First-principles data

formula  symmetry  case  lab value  functional  remark  result
C14 HfAl$_{2}$  -  -  a = 5.241, c = 8.674 Å (powder X-ray diffraction)  HSE06  -  cell length c 8.615 Å
kotoite (magnesium orthoborate)  -  -  volume 9.29 Å³/atom (diffraction)  HSEsol  -  mean atomic volume 9.1 Å^3/atom
YAu$_{2}$  I4/mmm  on the r2SCAN structure  -  RPA  -  cohesive energy (E$_{c}$) 4.50 eV/atom
alpha-lithium iodate  -  on the r2SCAN structure  refractive index 1.883 (hexagonal, at 633 nm), size of the birefringence 0.1406 (α, single crystal, at 1060 nm)  r2SCAN with independent particles and HSE06's gap, at long wavelengths  -  index of refraction 1.92; n$_{max}$ − n$_{min}$ 0.209
Hf$_{3}$Ge$_{2}$  P4/mbm  -  -  MACE-MPA-0 (a learned potential that was trained on PBE), at its own relaxed structure and not DFT's  -  mean atomic volume 18.7 Å^3/atom
carobbiite (potassium fluoride)  -  -  shear modulus 16 GPa, Young's modulus 42.58 GPa (NaCl structure, polycrystal, 298 K, Voigt-Reuss-Hill average of single-crystal constants, from single-crystal elastic constants), Poisson's ratio 0.28, C11 65.6 GPa (single crystal, 300 K), C12 14.6 GPa (NaCl structure, single crystal, 298 K, adiabatic, ultrasonic)  optB86b-vdW  -  isotropic shear modulus 18.3 GPa; Young's modulus (isotropic average) 46.5 GPa; isotropic Poisson's ratio 0.270; elastic constant C$_{11}$ 75.9 GPa; elastic constant C$_{12}$ 12.6 GPa; elastic constant C$_{13}$ 12.6 GPa
Ca2InNbO6  P21/c  -  -  HSEsol  -  lattice constant a 5.464 Å; b-axis lattice constant 5.668 Å; cell length c 9.572 Å; angle between the a and c axes 124.97 deg
SrHI$_{3}$O$_{9}$  P2$_{1}$/c  -  -  PBE  -  mean atomic volume 16.1 Å^3/atom
tetragonal barium peroxide  -  -  a = 3.811, c = 6.822 Å (diffraction)  revPBE  -  lattice constant a 3.866 Å; cell length c 7.070 Å
tetragonal barium tungstate  -  -  -  HSE06  the highest of several in any direction  ω$_{LO}$(Γ) 917 cm^-1
TiOCl (titanium(III) oxychloride)  Pmmn  -  -  optB88-vdW  -  elastic constant C$_{33}$ 32.3 GPa; elastic constant C$_{44}$ 16.9 GPa; elastic constant C$_{66}$ 43.6 GPa
rock-salt titanium mononitride  Fm-3m  -  longitudinal speed of sound 9.4 km/s (Brillouin scattering), transverse speed of sound 5.72 km/s (Brillouin scattering), Debye temperature 636 K (rock-salt (B1))  LAK  -  longitudinal sound speed c$_{l}$ 10.2 km/s; transverse sound velocity v$_{t}$ 6.08 km/s; Θ$_{D}$ 938 K
ThOS (thorium oxysulfide)  P4/nmm  -  a = 3.96, c = 6.75 Å (tetragonal)  vdW-DF2  -  lattice constant a 4.066 Å; cell length c 6.962 Å
chalcopyrite copper aluminum sulfide  -  -  -  PBE  -  isotropic shear modulus 35.5 GPa; Young's modulus (isotropic average) 92.7 GPa; isotropic Poisson's ratio 0.307; elastic constant C$_{11}$ 108 GPa; elastic constant C$_{12}$ 63.2 GPa; elastic constant C$_{13}$ 66.5 GPa
L12 FePd$_{3}$  -  -  -  HSE06  -  mean atomic volume 14.5 Å^3/atom
CrSi  P213  -  a = 4.62 Å (B20 (FeSi type))  RPBE  -  lattice constant a 4.627 Å
green phase Er211  -  -  -  r2SCANh  4f levels left out  calculated E$_{g}$^dir 3.01 eV
EuPd$_{2}$Si$_{2}$  I4/mmm  -  -  revPBE  the same as without the splitting, since it is a metal in revPBE  ω$_{max}$(Γ) with LO-TO splitting 341 cm^-1
BaLa$_{2}$In$_{2}$S$_{7}$  Pbam  -  -  B3LYP  -  calculated E$_{g}$^dir 2.68 eV
antifluorite diberyllium boride  -  -  -  HSE06+D3  -  elastic constant C$_{33}$ 270 GPa; elastic constant C$_{44}$ 142 GPa; elastic constant C$_{66}$ 142 GPa
delafossite cuprous chromite  -  -  volume 10.91 Å³/atom (diffraction)  revPBE  -  mean atomic volume 11.3 Å^3/atom
GdPt  Pnma  -  volume 22.25 Å³/atom (diffraction)  HSE06+D3  -  mean atomic volume 21.4 Å^3/atom
CoGa2O4  Imma  -  CoGa2O4 (Fd-3m): optical gap 3.55 eV (single crystal, melt-grown bulk, ellipsometry)  rVV10  -  calculated band gap E$_{g}$ 0.00 eV
LuFe$_{2}$O$_{4}$  R-3m  -  -  r2SCAN+D4  -  spin magnetic moment of Fe 3.54 μB
defect stannite HgIn$_{2}$Te$_{4}$  -  -  band gap 0.9 eV (defect stannite, single crystal, 300 K, direct, E perpendicular to c, electroreflectance)  r2SCANh  -  calculated E$_{g}$^dir 1.34 eV
Bi12TiO20  I23  on the r2SCAN structure  band gap 3.1 eV (sillenite, single crystal)  HSE06 with spin-orbit coupling  -  calculated band gap E$_{g}$ 3.22 eV
gamma-cuprous iodide  F-43m  -  zone-centre TO phonon 16.5 meV  PET-OMAD, harmonic, on a structure that the potential relaxed and DFT didn't  -  TO phonon frequency at Γ 144 cm^-1
Li2In2GeSe6  Cc  -  band gap 2.3 eV (powder)  r2SCANh  -  calculated band gap E$_{g}$ 2.25 eV
pyrochlore La2Hf2O7  Fd-3m  -  highest zone-centre phonon 755 cm⁻¹ (pyrochlore, powder, highest Raman-active mode, F2g, Raman spectroscopy)  PBE  without LO-TO splitting  ω$_{max}$(Γ) 728 cm^-1
Fe$_{7}$C$_{3}$  Pnma  -  -  PBE+D3  -  ΔE$_{f}$ 0.02 eV/atom
C15 GdAl$_{2}$  -  -  -  vdW-DF2  -  spin magnetic moment of Gd 7.13 μB
RbBiGeS4  P21/c  -  volume 27.41 Å³/atom (153 K, diffraction)  r2SCAN0  -  mean atomic volume 28.4 Å^3/atom